Within r²SCAN, Cs₃RbPt₂Cl₁₂ (P4̄m2) is found to have a wavenumber of the lowest-lying optical phonon at the Brillouin zone centre (negative if imaginary) of 38.92 cm-1, an average electronic part of the relative permittivity of 3.021 and a directionally averaged long-wavelength refractive index of 1.738.

Li₂Ni₃AlO₆ (C2) was studied in PBE+U, where its formation energy equals -1.94 eV atom⁻¹.

Within rev-vdW-DF2, BN (Fmm2) (biaxially strained by -1.2% in the (010) plane) is found to have a strain energy per atom of 9.152 meV per atom and a direction-averaged in-plane stress σ_ip (positive for tension) of -13.73 GPa.

SrGeS₂ (Pmc2₁) was studied in PBE (remark: doubtful: it includes the strain energy of another functional's geometry), where its formation energy equals -1.21 eV atom⁻¹.

ordered AlSb₀.₇₅As₀.₂₅ (Amm2) was studied in PBE, where its directional harmonic mean hole mass ⟨1/m_h*⟩⁻¹ equals 0.160 mₑ, its G_VRH equals 30.82 GPa and its polycrystalline Young's modulus (Hill) equals 77.37 GPa.

Within EAM (force field), FeCo (R3̄m) is found to have an average volume per atom of 11.3 Å³/atom. Experiment gives FeCo (Pm-3m) a volume of 11.66 Å³/atom (diffraction).

CoPt₃GeSi₃ (Pm) was studied in PBEsol, where its D(E) averaged from about 0.2 eV below to about 0.2 eV above E_F equals 0.303 states/eV per atom.

CdHgS2 (P-4m2) was studied in PET-OMat-S (machine-learned potential), where its G_VRH equals 17.17 GPa, its polycrystalline Young's modulus (Hill) equals 46.33 GPa, its C11 equals 80.32 GPa, its C12 equals 28.79 GPa, its C13 equals 44.57 GPa and its C33 equals 63.29 GPa.

Within HSE06@PBE, ordered Hg₀.₅Zn₀.₅S (R3m) (biaxially strained by +1% in the (0001) plane) is found to have a calculated VBM–CBM gap of 1.27 eV.

AgCuPdSb (F-43m) was studied in WC, where its average volume per atom equals 16.5 Å³/atom.

Within GW (G0W0@PBE), K₂Ca₂AsBi (P4mm) is found to have a calculated VBM–CBM gap of 1.29 eV.

Within r²SCAN, HfNbO₄ (P4̄m2) (5 GPa) is found to have a D(E) averaged from about 0.2 eV below to about 0.2 eV above E_F of 0.650 states/eV per atom.

HfTiSn₂S₈ (C2/m) was studied in PBEsol (remark: doubtful: it includes the strain energy of another functional's geometry), where its formation energy equals -0.89 eV atom⁻¹.

Within PBE+D3(BJ), Na₂AgSn (P6₃/mmc) (+0.75% [0001] uniaxial strain) is found to have a D(E) averaged from about 0.2 eV below to about 0.2 eV above E_F of 0.525 states/eV per atom, a strain energy per atom of 0.168 meV per atom and an axial stress under uniaxial loading (tensile positive) of 0.290 GPa.

Ba₂TiSnO₆ (P4/mmm) (+4.5% [110] uniaxial strain) was studied in LAK (remark: doubtful), where its effective mass of electrons equals 0.82 mₑ.

Within PBEsol, MgCu2-type SrAl₂ (Fd3̄m) is found to have a density of 3.423 g/cc, a nearest-neighbor distance averaged over all atoms of 3.062 Å, a lattice parameter a of 8.191 Å and an avg. NN distance at the Sr site (16 neighbors) of 3.433 Å. In the lab, it shows a = 8.325 Å. In the lab, SrAl2 (orthorhombic, Imma) shows a density of 3.12 g/cm³.